First-principles data

Compound; Symmetry; System; Method; Result; experiment
orthorhombic thorium ditelluride; Pnma; -; r2SCAN+rVV10; E_form -1.4 eV per atom; -
cubic PtFe2Li; F-43m; -; DFT-r2SCAN; "rigidity modulus 25 GPa; Young modulus 69 GPa"; -
hexagonal Tc3CN; P63mc; -; DFT-r2SCAN; "crystal density 9.99 g/cm^3; E_hull (compound itself excluded from the hull) 106 meV/atom; cohesion energy 6.29 eV per atom; Fermi-level density of states 0.45 per eV per atom"; -
triclinic TiHfAg2O5; P-1; -; DFT-r2SCAN; "crystal density 6.90 g/cm^3; E_hull (compound itself excluded from the hull) 71 meV/atom; cohesion energy 5.80 eV per atom"; -
LaPO4; I41/a; -; DFT-r2SCAN; "rigidity modulus 43.3 GPa; Young modulus 118 GPa"; LaPO4 (P21/c): shear modulus = 58 GPa (polycrystal), Young's modulus = 151 GPa (polycrystal)
rhombohedral V6Ti4HfO16; R-3m; -; r2SCAN+U; magnetic moment per atom 0.0 Bohr magnetons per atom; -
tetragonal divanadium pentoxide; P4/n; -; DFT-r2SCAN; E_form -2.5 eV per atom; V2O5 (Pmmn): formation enthalpy = -1559 kJ/mol (298 K)
tetragonal Ir2CoFe; P4mm; double counting: fixed, kelvin: 600; r2SCAN+DMFT at 600 K with a fixed double counting; DMFT magnetic-ion character of the band-edge states (lesser of the two edge values, 0 if there is no gap or a broad band defines it) 0.00 %; -